rhombohedral NiZr(BO3)2 [R-3] by HSE06 hybrid DFT -> calculated band gap 5.15 eV
tetragonal ThOTe [P4/nmm], no spin by r2SCAN meta-GGA -> volume 24.4 Å³/atom; vs lab value: ThOTe (P4/nmm): volume 21.27 Å³/atom (100 K, diffraction)
rhombohedral Ba2Ta8Nb7O32 [R3] by r2SCAN meta-GGA -> volume 12.8 Å³/atom
LaDyNi3P3O [P4/nmm] by r2SCAN meta-GGA -> bulk modulus 124 GPa
monoclinic ordered WTe0.5S1.5 [Pm] by r2SCAN meta-GGA -> electronic permittivity by r2SCAN 11.67
cubic K4Tl4Al6Si6O24ClF [P23] by r2SCAN meta-GGA -> bulk modulus 77 GPa
cubic NaLi2Bi [Fm-3m], temperature: 300, bands: hse06, carriers: electrons, doping: 19 by AMSET without the carriers' screening of phonons (r2SCAN's bands fitted to HSE06's, with spin-orbit coupling) -> mobility of electrons at 300 K by AMSET 141 cm²/(V s), mobility of electrons at 300 K by AMSET along the second-best axis 141 cm²/(V s), share of polar phonons in the pure crystal's scattering of electrons at 300 K 99 %, rate at which polar phonons scatter electrons in the pure crystal at 300 K 48.2 per ps, mobility with 10¹⁹ electrons per cm³ at 300 K by AMSET 106 cm²/(V s), conductivity with 10¹⁹ electrons per cm³ at 300 K by AMSET 170 S/cm
(0 1 1) orthorhombic Na4AgAlTe4 surface [Pbca] by r2SCAN+rVV10 (remark: perhaps lowered by a distortion) -> surface energy 0.36 J/m2
rhombohedral AgCu3O2 [R-3m], temperature: 600, bands: hse06, doping: 21 by Boltzmann transport with scattering in proportion to the density of states (r2SCAN's bands fitted to HSE06's, with spin-orbit coupling) -> Seebeck coefficient with 10²¹ electrons per cm³ at 600 K, with scattering in proportion to the density of states -47 μV/K, Seebeck coefficient with 10²¹ holes per cm³ at 600 K, with scattering in proportion to the density of states 49 μV/K
α-GaN by r2SCAN meta-GGA -> volume 11.4 Å³/atom; vs lab value: volume 11.52 Å³/atom (diffraction)
orthorhombic InSbS [Pnma] by r2SCAN+rVV10 -> bulk modulus 32 GPa
(0 1 1) orthorhombic ZnHfN2 surface [Pna2_1] by r2SCAN meta-GGA (remark: may be polar) -> surface energy 1.93 J/m2